Simulation summary

1T-PdSe₂, under 5 GPa / HSE / mean atomic volume: 18.6 A^3/atom [experiment: PdSe2 (Pbca) at ambient pressure: volume 21.20 Å³/atom (diffraction)]
cubic ScTiMn₄ (F4̄3m), -1% biaxial strain parallel to (111) / GGA-PBEsol / mean atomic volume: 12.7 A^3/atom
tetragonal InAl₄P₃As₂ (I4̄m2) / GGA-PBEsol / mean atomic volume: 22.3 A^3/atom
monoclinic GaBr₂I (C2/m), under 1 GPa / HSE06+D3 / mean atomic volume: 35.5 A^3/atom
tetragonal HfNbRuZn (I4/mmm) / LDA / mean atomic volume: 15.9 A^3/atom
Au (Cmcm) / EAM (force field) / mean atomic volume: 17.0 A^3/atom [experiment: Au (Fm-3m): volume 16.96 Å³/atom (diffraction)]
tetragonal Bi₂O₂Se (I4/mmm), -3% biaxial strain parallel to (110) / B1WC / mean atomic volume: 17.2 A^3/atom [experiment: unstrained Bi2O2Se (I4/mmm): volume 18.49 Å³/atom (diffraction)]
tetragonal Al₂Te₅ (I4/m) / GGA-PBEsol / mean atomic volume: 30.5 A^3/atom
YAgSSe (Cmm2), +1.5% uniaxial strain along [010] / r²SCAN+D3(BJ)-ATM / mean atomic volume: 23.0 A^3/atom
spinel TiS₂ / GFN1-xTB (tight binding) / mean atomic volume: 18.8 A^3/atom [experiment: TiS2 (C2/m): volume 39.12 Å³/atom (diffraction)]
tetragonal LaNi₂B₂C (I4/mmm) / PBEsol+U / mean atomic volume: 11.4 A^3/atom
rhombohedral InB₃Sb₂As₂ (R3m) / PET-OMAD-S (machine-learned potential) / mean atomic volume: 18.9 A^3/atom
K2PbBi2 (Ibam) / r²SCAN / mean atomic volume: 44.0 A^3/atom
tetragonal CdPd₅As (P4/mmm) / OFR2 / mean atomic volume: 15.9 A^3/atom
monoclinic ScNbO₄ (C2/c) / r²SCAN / mean atomic volume: 11.0 A^3/atom
cubic PdAg₃ (Pm3̄m) / PET-OMAD-S (machine-learned potential) / mean atomic volume: 16.0 A^3/atom